r2SCAN predicts that SrSnPb2 in P4/mmm (at 1 GPa) has an atomic volume of 29.8 Å^3/atom.
PET-OMat-S (machine-learned potential) gives SrZn2N2 in P2/m an atomic volume of 15.3 Å^3/atom.
PBEsol predicts that rock-salt SrTe (+2% uniaxial strain parallel to [111]) has an atomic volume of 36.3 Å^3/atom.
CHGNet 0.3.0 (machine-learned potential) gives BaPbSn2O6 in Pmm2 an atomic volume of 14.5 Å^3/atom.
MACE-MPA-0 (machine-learned potential) gives HfZrTi2O8 in P422 (-4.5% uniaxial strain parallel to [110]) an atomic volume of 10.7 Å^3/atom.
PBE predicts that CaZrRh2In10 in Pmmm (-3.6% uniaxial strain along [001]) has an atomic volume of 22.7 Å^3/atom.
Measurements on ZrGeO4 (I41/a) find a volume of 10.41 Å³/atom (diffraction). SevenNet-l3i5 (machine-learned potential) predicts that ZrGeO4 in Cmmm has an atomic volume of 11.5 Å^3/atom.
r2SCAN gives ordered Sn0.25Ge0.75Te in Cm an atomic volume of 29.2 Å^3/atom.
MACE-MPA-0 (machine-learned potential) predicts that CaMgAsI in Pmm2 (under biaxial strain of +1% in the (001) plane) has an atomic volume of 36.8 Å^3/atom.
rigid-ion Morse (force field) predicts that SnGe2SiO8 in Pmm2 has an atomic volume of 9.8 Å^3/atom.
MACE-MPA-0 (machine-learned potential) predicts that ordered Mg0.75Zn0.25O in Cmmm has an atomic volume of 9.8 Å^3/atom.
PET-MAD-S 1.6 (machine-learned potential) predicts that TiRu2Cu in P4/mmm has an atomic volume of 13.7 Å^3/atom.
Experimentally, unstrained CuO (C2/c) has a volume of 10.11 Å³/atom (diffraction). r2SCAN predicts that CuO in P42/mmc (-2% uniaxial strain parallel to [110]) has an atomic volume of 10.7 Å^3/atom.
PET-OMat-S (machine-learned potential) predicts that TiSiC2 in P63mc has an atomic volume of 11.9 Å^3/atom.
PET-OMAD-S (machine-learned potential) gives PbSn4Se5 in I4/mmm (+1.5% uniaxial strain parallel to [100]) an atomic volume of 26.8 Å^3/atom.
Measurements on ZrSiO4 (I41/amd) find a volume of 10.99 Å³/atom (diffraction). MACE-MPA-0 (machine-learned potential) predicts that ZrSiO4 in P2 has an atomic volume of 19.4 Å^3/atom.
r2SCAN+D3(BJ) gives GaB5N6 in P-62m an atomic volume of 9.6 Å^3/atom.
As measured, LaGa2 (P6/mmm) has a volume of 23.79 Å³/atom (diffraction). PET-OMat-S (machine-learned potential) predicts that LaGa2 in P6/mmm has an atomic volume of 24.1 Å^3/atom.
In the lab, Cr (Im-3m) shows a volume of 11.99 Å³/atom (diffraction). CHGNet 0.3.0 (machine-learned potential) predicts that hcp Cr has an atomic volume of 11.9 Å^3/atom.
PBEsol gives InGa4P4Sb in R3m (-0.5% uniaxial strain parallel to [0001]) an atomic volume of 22.7 Å^3/atom.
Experimentally, GaN (P63mc) has a volume of 11.52 Å³/atom (diffraction). PBE+D3(BJ) gives zinc-blende GaN an atomic volume of 11.9 Å^3/atom.
PET-OMAD-S (machine-learned potential) predicts that TiTaWMo in Cmm2 (under biaxial strain of -1.6% in the (010) plane) has an atomic volume of 15.8 Å^3/atom.
As measured, GeS (Pnma) has a volume of 20.54 Å³/atom (diffraction). PET-OMAD-S (machine-learned potential) predicts that GeS in R3m has an atomic volume of 19.5 Å^3/atom.
PBE predicts that ordered Sc0.5In0.5N in P4/mmm has an atomic volume of 12.2 Å^3/atom.